Crystal & Space group & lab value & Theory & Volume [Å³/atom] \\
\hline
Mn2AlCr3Se8 & R-3m & - & r2SCAN & 21.7 \\
monoclinic U$_{2}$CeCs$_{2}$Se$_{6}$ & C2/m, no. 12 & - & r2SCAN+rVV10 & 36.6 \\
Sr2SnGe & Amm2 & - & r2SCAN & 31.9 \\
TlPb2PuBr8 & P2/m & - & r2SCAN+U & 38.1 \\
orthorhombic AuRb$_{7}$O$_{2}$I$_{2}$ & Imm2, no. 44 & - & r2SCAN+rVV10 & 38.9 \\
rhombohedral NiP$_{2}$O$_{7}$ & R$\bar{3}$, no. 148 & - & r2SCAN+U & 11.6 \\
BaPtAl2 & Cmcm & - & r2SCAN & 24.5 \\
hexagonal Zn$_{15}$Au & P$\bar{6}$m2, no. 187 & - & r2SCAN & 14.3 \\
Mg6Ag3Zn & P21/m & - & r2SCAN & 18.6 \\
monoclinic Bi$_{2}$RhMg$_{8}$ & C2/m, no. 12 & - & r2SCAN & 22.8 \\
hexagonal Co$_{3}$GdB$_{2}$ & P6/mmm, no. 191 & volume = 11.29 Å³/atom (diffraction) & r2SCAN & 10.9 \\
tetragonal CdMgCs$_{2}$As$_{2}$ & P$\bar{4}$m2, no. 115 & - & r2SCAN+rVV10 & 30.5 \\